Zn5In2S8 (space group I-4m2), +1.6% uniaxial strain along [110], other dimensions held by HSE06 -> average distance from each atom to its closest neighbor 2.353 Å, shortest center-to-vertex distance in the S coordination polyhedron 2.319 Å, largest S–ligand distance in the first coordination shell 2.519 Å
tetragonal SiGeO4 (space group I-4, no. 82) by rigid-ion Morse (force field) (remark: doubtful) -> polycrystalline longitudinal elastic wave velocity vl 8.587 km/s, transverse wave speed cT in a polycrystalline solid 4.122 km/s, Debye temperature from elastic constants 518.3 K
orthorhombic Co2SrO3 (space group Cmmm, no. 65) by r2SCAN -> E_f -1.6 eV/atom
C12H36Cl12O6S6Tc3 (space group P-1) by rVV10 -> maximum local spin moment 2.165 μ_B
monoclinic Mn6S4SeTe (space group Cm, no. 8), cell parameters taken from Cd6S4SeTe by r²SCAN+rVV10 -> magnetization M 2.5 μB per atom
monoclinic Nb2GeO6 (space group C2/c, no. 15) by MACE-MPA-0 (machine-learned potential) -> wavenumber of the lowest-lying optical phonon at the Brillouin zone centre (negative if imaginary) -57.15 cm^-1
rhombohedral Al4Ag (space group R-3m, no. 166) by rev-vdW-DF2 -> calculated bandgap energy 0.0 eV
rhombohedral Ga2In5PSb6 (space group R3m, no. 160), -1% (0001) biaxial strain by r2SCAN -> a-axis length 4.444 Å, c-axis length 77.46 Å, density 5.548 g/cm^3, average distance from each atom to its closest neighbor 2.689 Å, shortest center-to-vertex distance in the In coordination polyhedron 2.665 Å, largest In–ligand distance in the first coordination shell 2.845 Å
rhombohedral InGaZnO4 (IGZO) (space group R3m, no. 160) by r2SCAN -> calculated bandgap energy 1.7 eV; vs experiment: InGaZnO4 (R-3m): band gap = 3.27 eV (powder, optical gap)
MnHg3Se4 (space group P-43m), spins ferromagnetic by MS-PBEl -> volume 29 Å^3/atom
cubic CoCr3 (space group Pm-3n, no. 223) by mBEEF (remark: doubtful: it includes the strain energy of another functional's geometry) -> E_f 0.3 eV/atom
rhombohedral ZnHg2MgTe4 (space group R3m, no. 160) by HSE06 -> calculated bandgap energy 0.9 eV
orthorhombic CsCaI3 (cesium calcium iodide) (space group Cmcm, no. 63), cell parameters taken from CsPbI3 by evGW@r²SCAN -> calculated bandgap energy 6.8 eV
rhombohedral OsFe2B3 (space group R32, no. 155) by r2SCAN -> density 10.41 g/cm^3, average distance from each atom to its closest neighbor 2.049 Å, a-axis length 4.733 Å, c-axis length 8.245 Å, ⟨d⟩ from the Os site to its 6 NNs 2.121 Å
trigonal PoSbBr (space group P3m1, no. 156) by PET-MAD-S 1.6+D3(BJ) (machine-learned potential) -> E_f -0.4 eV/atom
tetragonal Ni2AuCuCo (space group P4mm, no. 99), -0.8% (001) biaxial strain by HISS -> calculated bandgap energy 0.0 eV